r2SCAN meta-GGA run on V4CoNi3Si4 [Pmm2], at 6 GPa finished: a-axis length = 3.766 Å, unit-cell edge length b = 3.770 Å, unit-cell edge length c = 10.97 Å, crystallographic density Dx = 5.878 g/cm^3, ⟨dNN⟩ = 2.288 Å, smallest first-neighbour distance of vanadium = 2.268 Å
SevenNet-l3i5 (machine-learned potential) run on Al4CuNb5 [P4/mmm] finished: elastic stiffness constant C44 = 67.80 GPa, Poisson's ratio (Hill) = 0.396, polycrystalline longitudinal sound velocity = 5.585 km/s, speed of sound (shear waves, polycrystal) = 2.318 km/s, θD from elastic constants = 306.7 K
PBEsol+DMFT run on Fe6IrRhTi8 [I4/mmm] finished: highest long-lived on-site d-electron moment in the paramagnetic (PM) phase = 0.403 μ_B, maximum equal-time d-shell moment = 1.728 μ_B, ratio of the quasiparticle effective mass to the band mass = 1.432
r2SCAN meta-GGA run on RhCo3Ni2 [Amm2] finished: cell volume per atom = 11 Å³ per atom
HSE06+D3 run on Ga7InS3Se5 [P3m1], under 4.5 GPa finished: a-axis length = 3.647 Å, unit-cell edge length c = 30.16 Å, crystallographic density Dx = 5.228 g/cm^3, ⟨dNN⟩ = 2.398 Å, smallest first-neighbour distance of sulfur = 2.336 Å, d_max from S to its first coordination shell = 2.454 Å
MS-B86bl run on BaF2Mg [R-3m] finished: cell volume per atom = 24 Å³ per atom
PET-OMat-S (machine-learned potential) run on Cu2HgSSe3Sn [Aem2] finished: cell volume per atom = 25 Å³ per atom
r2SCAN meta-GGA run on Au2Ca3Hg2Sb4 [P-3m1] finished: cell volume per atom = 27 Å³ per atom
RPA@r²SCAN run on H6MgSr2 [P-3m1] (remark: doubtful: it includes the strain energy of another functional's geometry) finished: formation enthalpy = -0.5 eV per atom
HSE06 hybrid DFT run on monoclinic tungstic oxide [P21/c], under +1.5% shear between [010] and [001] finished: harmonic average of the effective mass of holes over crystal directions = 1.602 m₀, elastic strain energy = 2.470 meV/atom
DFT (PBEsol) run on BeCd3S2Te2 [R3m] finished: elastic stiffness constant C44 = 14.03 GPa, Poisson's ratio (Hill) = 0.349, polycrystalline longitudinal sound velocity = 3.827 km/s, speed of sound (shear waves, polycrystal) = 1.845 km/s, θD from elastic constants = 207.9 K
BEEF-vdW run on SSe5SnZr2 [Cm], (001) biaxial strain, ε = +1.6% finished: calculated min. direct gap = 0.607 eV
GAM run on Cu6Pd2Ru [Immm] (remark: doubtful) finished: mean density of states in a window of roughly ±0.2 eV centred on EF = 0.541 states/eV per atom
DFT (PBEsol) run on Ag3SnTe4 [Pmn21] finished: mean density of states in a window of roughly ±0.4 eV centred on EF = 0.449 states/eV per atom
r²SCAN+rVV10 run on Br4Cl2Ge3 [P-3m1] finished: calculated bandgap = 2.5 eV
r²SCAN+SOC run on Ge6VZr2 [C222] finished: mean density of states in a window of roughly ±0.2 eV centred on EF = 0.353 states/eV per atom
CHGNet 0.3.0 (machine-learned potential) run on B2Mn4TaTi [Amm2], +0.8% strain applied along the [100] axis (remark: doubtful: it relaxed to a cell whose proportions differ from the given one's by over 8%) finished: elastic strain energy = 0.290 meV/atom, uniaxial stress σ (positive in tension) = 1.162 GPa
AM05 run on Hg3Rb2S8Ti2 [P-1] finished: calculated min. direct gap = 1.962 eV
MACE-MPA-0 (machine-learned potential) run on FeGa4Ge2Sc2 [I4/mmm] finished: softest optical mode frequency at q = 0 (negative if unstable) = 71.14 cm⁻¹
SCAN run on Ga2O7Si2 [C2/m] finished: electron effective mass = 0.39 m₀
optB88-vdW run on AgLaMgSi2 [I-4m2] finished: cell volume per atom = 21 Å³ per atom
HSE06 hybrid DFT run on W2Ru5Ni [Amm2], +1% biaxial strain in the (001) plane finished: mean density of states in a window of roughly ±0.2 eV centred on EF = 0.432 states/eV per atom
PET-OMat-S (machine-learned potential) run on HfNiSi3 [Cmmm] (remark: without LO-TO splitting) finished: top zone-centre optical mode = 517 cm⁻¹
DFT-LDA run on Hg5MgSe6 [R32] finished: cell volume per atom = 27 Å³ per atom
vdW-DF-cx run on As2In5Sb3 [R3m] finished: cell volume per atom = 33 Å³ per atom
WC run on PbSn2Te4Zn [Pmm2], under 1.5 GPa finished: reflectance R at λ = 589 nm = 68.21 %, absorption index k at 589 nm = 5.057, n(193 nm) = 1.254, absorption index k at 193 nm = 2.039
HSE06 hybrid DFT run on α-calcium difluoride, (110) biaxial strain, ε = +3% finished: crystallographic density Dx = 3.063 g/cm^3, ⟨dNN⟩ = 2.362 Å, smallest first-neighbour distance of calcium = 2.362 Å, d_max from Ca to its first coordination shell = 2.431 Å, εzz (z normal to the (110) plane) = -2.381 %; vs measured: unstrained CaF2 (CaF2 type, Fm-3m): density = 3.18 g/cm³
DD-RSH-CAM run on Cl2O2Sr2Zn [C2/m] finished: calculated bandgap = 6.9 eV; vs measured: Cl2O2Sr2Zn (I4/mmm): band gap = 3.66 eV (powder, 295 K, diffuse reflectance)
HSE06+D3(BJ) run on HfTe6VZr [Cm], alternating spin-up and spin-down (010) planes finished: magnetic moment per atom = 0.0 Bohr magnetons per atom
TASK run on C5H4P2O3Se2 [P-1] (remark: doubtful) finished: harmonic average of the effective mass of holes over crystal directions = 2.697 m₀
PET-OMat-S (machine-learned potential) run on Al3CoHf3PdPt [P-6] finished: Voigt–Reuss–Hill shear modulus = 54.55 GPa, polycrystalline Young's modulus (Hill) = 145.0 GPa, elastic stiffness constant C11 = 211.9 GPa, elastic stiffness constant C12 = 88.95 GPa, elastic stiffness constant C13 = 127.8 GPa, elastic stiffness constant C33 = 161.3 GPa
N12 run on Heusler HfNi2Sn finished: cell volume per atom = 15 Å³ per atom; vs measured: volume = 15.19 Å³/atom (diffraction)